Calculated properties

1. IrPtSi (space group P4/nmm): r²SCAN+rVV10 cell volume per atom 14.8 Å³/atom
2. Ga2S2Te (space group I41md), +3% uniaxial deformation along [100]: PBEsol cell volume per atom 25.7 Å³/atom
3. Sc8Zr2ZnHg (space group I4/mmm), -1% uniaxial strain along [110]: PET-OMAD-S (machine-learned potential) cell volume per atom 22.0 Å³/atom
4. CdK2GeS4 (space group I-4): r²SCAN cell volume per atom 27.0 Å³/atom
5. Cd2CuAs2O8 (space group P-1): MACE-MPA-0 (machine-learned potential) cell volume per atom 14.6 Å³/atom
6. MgZnO2 (space group R3m), at 10 GPa: rigid-ion Morse (force field) cell volume per atom 11.2 Å³/atom
7. SnY2CaC (space group P4/mmm): rSCAN cell volume per atom 23.7 Å³/atom
8. SrCaCdAsP (space group Cmc21): HSE06 cell volume per atom 25.8 Å³/atom
9. GaAuHf4N2 (space group P-6m2): PBEsol cell volume per atom 15.3 Å³/atom
10. MoAs2 (space group C2/m), (001) plane strained biaxially by -0.8%: r²SCAN cell volume per atom 16.8 Å³/atom; vs experiment: unstrained MoAs2 (C2): volume = 16.77 Å³/atom (diffraction)
11. ScLaPt2Al2 (space group P-3m1), at 4 GPa: MACE-MPA-0 (machine-learned potential) cell volume per atom 19.7 Å³/atom
12. CuSrSb (space group P-6m2): PBEsol cell volume per atom 25.5 Å³/atom
13. Mg4CsP3 (space group P4/mmm): r²SCAN cell volume per atom 25.2 Å³/atom
14. Y2Se3 (space group C2/m), (001) plane strained biaxially by +3%: HSE06 cell volume per atom 30.0 Å³/atom
15. beta-Sn (space group I41/amd), -2.4% uniaxial deformation along [100]: GFN1-xTB (tight binding) (remark: doubtful) cell volume per atom 23.0 Å³/atom; vs experiment: unstrained Sn (I41/amd): volume = 27.05 Å³/atom (diffraction)
16. SnCoGe (space group F-43m): AM05 cell volume per atom 16.8 Å³/atom